Simulation summary

crystal; space group; system; method; remark; result; experimental value
Se; P3121; -; vdW-DF-cx; -; atomic volume 24.2 Å^3/atom; volume 26.10 Å³/atom (diffraction)
trigonal In2S3; P-3m1; +2% biaxial strain in the (0001) plane; PBE+D3(BJ); -; wavenumber of the lowest-lying optical phonon at the Brillouin zone centre (negative if imaginary) -104.0 cm^-1; -
Mn6InSb; P-6m2; spins ferromagnetic; WC; -; "DOS within ~0.2 eV of EF 0.886 states/eV per atom; spin polarization around the Fermi energy -8.71 %; maximum atom-resolved spin moment 1.942 Bohr magnetons"; -
NaBiS2; R-3m; -0.5% biaxial strain in the (0001) plane; PBE+D3(BJ); -; "strain energy 0.392 meV atom⁻¹; mean in-plane stress (negative in compression) -0.492 GPa"; -
YTaC2; R-3m; -; DFT (LDA); -; atomic volume 12.5 Å^3/atom; -
Hf2N2S; P63/mmc; -4.5% biaxial strain in the (0001) plane; DFT-PBEsol; -; ε⊥ (normal to the (0001) plane) 3.685 %; -
Ta3NbC4; Cmmm; -3% uniaxial strain along [001]; DFT-PBE; -; "DOS within ~0.2 eV of EF 0.333 states/eV per atom; σ_uniaxial (tensile > 0) -16.30 GPa"; -
rock-salt InAs; Fm-3m; +1.6% biaxial strain in the (111) plane, other dimensions held; SevenNet-l3i5 (machine-learned potential); -; "strain energy 4.586 meV atom⁻¹; mean in-plane stress (negative in compression) 1.855 GPa"; -
HfMoN2; P-3m1; -; DFT-r2SCAN; -; formation energy -1.01 eV/atom; -
ordered K0.5Li0.5TaS3; R3; -; DFT-PBE; -; computed bandgap 0.91 eV; -
GaBiO4; P3121; +3% biaxial strain in the (0001) plane; DFT-PBE; doubtful; harmonic average of the effective mass of holes over crystal directions 6.195 mₑ; -
RuCo2Si6; Immm; -; DFT-r2SCAN; doubtful: it includes the strain energy of another functional's geometry; formation energy -0.35 eV/atom; -